* CsCl-type YAu, (110) slab, t_film = 10.2 Å: revPBE work function Φ 3.19 eV
* C2 Si1 Ta1 (space group P3m1, No. 156), neutral Si vacancy (VSi), 36-atom host supercell: PBEsol density of states within about 0.4 eV of the Fermi energy 0.331 states/eV per atom
* fluorite-type SrCl2 (space group Fm-3m), (110) surface, 7.3 Å film: PBE calculated direct band gap 4.387 eV; vs experiment: bulk SrCl2 (Fm-3m): band gap = 7.5 eV (Cl K and L2)
* omega-zirconium (space group P6/mmm, No. 191), (0001) slab, t_film = 14.5 Å: PBE density of states within about 0.2 eV of the Fermi energy 1.080 states/eV per atom